Simulation summary

ordered GaP0.4As0.4Sb0.2 (space group R3m) was studied in GFN1-xTB (tight binding), where its frequency of the lowest Γ-point optical mode (negative values denote imaginary frequencies) equals 26.81 cm^-1. Within DFT (PBEsol), bismuth scandate (space group P4mm) (pressurized to 8 GPa) is found to have a frequency of the lowest Γ-point optical mode (negative values denote imaginary frequencies) of -100.3 cm^-1. Within PET-OMAD-S (machine-learned potential), PbCdSeTe (space group P3m1) is found to have a frequency of the lowest Γ-point optical mode (negative values denote imaginary frequencies) of 11.44 cm^-1. Within DFT (PBEsol), ordered AlP0.5As0.5 (space group R3m) (+1% (0001) biaxial strain, out-of-plane dimension fixed) is found to have a frequency of the lowest Γ-point optical mode (negative values denote imaginary frequencies) of 87.37 cm^-1 and a mean clamped-ion dielectric constant of 8.977. Within DFT (PBE), beta-cristobalite silica (space group I-42d) is found to have a frequency of the lowest Γ-point optical mode (negative values denote imaginary frequencies) of 123.4 cm^-1. ZrNb2CN2 (space group P-3m1) was studied in MACE-MPA-0 (machine-learned potential), where its frequency of the lowest Γ-point optical mode (negative values denote imaginary frequencies) equals 85.15 cm^-1. HfNbSi2O8 (space group P-4m2) was studied in MACE-MPA-0 (machine-learned potential), where its frequency of the lowest Γ-point optical mode (negative values denote imaginary frequencies) equals -167.3 cm^-1. TaRu (space group P4/mmm) was studied in PW91, where its frequency of the lowest Γ-point optical mode (negative values denote imaginary frequencies) equals 126.0 cm^-1. 2H-tin disulfide (uniaxial strain ∥ [1-100]: -3.6%) was studied in PBE+D3(BJ), where its frequency of the lowest Γ-point optical mode (negative values denote imaginary frequencies) equals 195.7 cm^-1 and its mean clamped-ion dielectric constant equals 7.997. In experiments on unstrained SnS2 (P-3m1), the electronic permittivity is 5.7 (along c). Within PET-OMAD-S (machine-learned potential), TiMo (space group Cmmm) (+2.25% shear strain between [100] and [010]) is found to have a frequency of the lowest Γ-point optical mode (negative values denote imaginary frequencies) of 176.8 cm^-1. Within DFT (PBEsol), D022 niobium trialuminide (space group I4/mmm) (under biaxial strain of +2.25% in the (001) plane) is found to have a frequency of the lowest Γ-point optical mode (negative values denote imaginary frequencies) of 168.8 cm^-1. wurtzite indium phosphide (space group P6_3mc) was studied in PET-OMat-S (machine-learned potential), where its frequency of the lowest Γ-point optical mode (negative values denote imaginary frequencies) equals 52.35 cm^-1. tantalum diselenide (space group P6_3/mmc) (under biaxial strain of +1.5% in the (0001) plane) was studied in optB88-vdW, where its frequency of the lowest Γ-point optical mode (negative values denote imaginary frequencies) equals 18.67 cm^-1. ordered AlSe0.5S0.5 (space group P-6m2) was studied in PBE+D3(BJ), where its frequency of the lowest Γ-point optical mode (negative values denote imaginary frequencies) equals 25.33 cm^-1. Within r2SCAN+rVV10, 1T-PtS2 (space group P-3m1) (on the lattice of PtSe2) (remark: doubtful: it relaxed to a cell whose proportions differ from the given one's by over 8%) is found to have a frequency of the lowest Γ-point optical mode (negative values denote imaginary frequencies) of 263.2 cm^-1. ZrTa2 (space group Fd-3m) was studied in r2SCAN meta-GGA, where its frequency of the lowest Γ-point optical mode (negative values denote imaginary frequencies) equals -41.03 cm^-1. Within PET-MAD-S 1.6 (machine-learned potential), alpha-GeTe (space group R3m) (+1.2% uniaxial strain along [0001]) is found to have a frequency of the lowest Γ-point optical mode (negative values denote imaginary frequencies) of 115.1 cm^-1. marcasite iron disulfide (space group Pnnm) (+2% (001) biaxial strain, out-of-plane dimension fixed) was studied in DFT (PBE), where its frequency of the lowest Γ-point optical mode (negative values denote imaginary frequencies) equals 193.9 cm^-1. Within PBE+D3(BJ), Zn2N (space group R-3m) is found to have a frequency of the lowest Γ-point optical mode (negative values denote imaginary frequencies) of 136.2 cm^-1. Within WC, cubic perovskite cesium calcium fluoride (space group Pm-3m) is found to have a frequency of the lowest Γ-point optical mode (negative values denote imaginary frequencies) of 94.46 cm^-1. rutile germanium dioxide (space group P4_2/mnm) (pressurized to 15 GPa) was studied in r2SCAN+D3(BJ)-ATM, where its frequency of the lowest Γ-point optical mode (negative values denote imaginary frequencies) equals 134.3 cm^-1, its mean clamped-ion dielectric constant equals 3.829, its directionally averaged long-wavelength refractive index equals 1.957 and its refractive index difference n_e − n_o equals 0.084. Experimentally, GeO2 (P42/mnm) at ambient pressure has an electronic permittivity of 4.1 (in the basal plane). Experimentally, GeO2 (hexagonal, P3121) at ambient pressure has a size of the birefringence of 0.04. Experimentally, GeO2 (tetragonal, rutile, P42/mnm) at ambient pressure has a refractive index of 2.05. Within DFT (PBE), ordered Sn0.5Ge0.5Te (space group Cm) is found to have a frequency of the lowest Γ-point optical mode (negative values denote imaginary frequencies) of 60.98 cm^-1. Within PET-OMat-S (machine-learned potential), ScGaAl4N6 (space group Cm) is found to have a frequency of the lowest Γ-point optical mode (negative values denote imaginary frequencies) of 186.5 cm^-1. A nanosheet of ordered Zr0.5Ti0.5Se2 (under an in-plane biaxial strain of +1.6%) was studied in r2SCAN meta-GGA, where its frequency of the lowest Γ-point optical mode (negative values denote imaginary frequencies) equals -60.33 cm^-1. CoRuNiSi6 (space group P3m1) was studied in MACE-MPA-0 (machine-learned potential), where its frequency of the lowest Γ-point optical mode (negative values denote imaginary frequencies) equals 71.76 cm^-1. Cd3Se2Te (space group Cmc2_1) (-3.6% strain along the [100] axis, no transverse cell relaxation) was studied in DFT (PBEsol), where its frequency of the lowest Γ-point optical mode (negative values denote imaginary frequencies) equals 26.25 cm^-1. Within DFT (PBEsol), Cu2AgAl (space group Fm-3m) is found to have a frequency of the lowest Γ-point optical mode (negative values denote imaginary frequencies) of 147.8 cm^-1. neodymium manganite (space group Pm-3m) was studied in MACE-MPA-0 (machine-learned potential) (remark: not the ground state), where its frequency of the lowest Γ-point optical mode (negative values denote imaginary frequencies) equals -110.9 cm^-1. Within MACE-MPA-0 (machine-learned potential), InGaS2 (space group P4/mmm) is found to have a frequency of the lowest Γ-point optical mode (negative values denote imaginary frequencies) of -59.45 cm^-1. MoAl2 (space group P4/mmm) (under biaxial strain of -0.75% in the (001) plane) was studied in r2SCAN meta-GGA, where its frequency of the lowest Γ-point optical mode (negative values denote imaginary frequencies) equals 161.7 cm^-1. Within SevenNet-l3i5 (machine-learned potential), delta-TiH2 (space group Fm-3m) is found to have a frequency of the lowest Γ-point optical mode (negative values denote imaginary frequencies) of 1074 cm^-1. polar orthorhombic zirconia (under biaxial strain of -1% in the (001) plane) was studied in DFT (PBEsol), where its frequency of the lowest Γ-point optical mode (negative values denote imaginary frequencies) equals 125.7 cm^-1.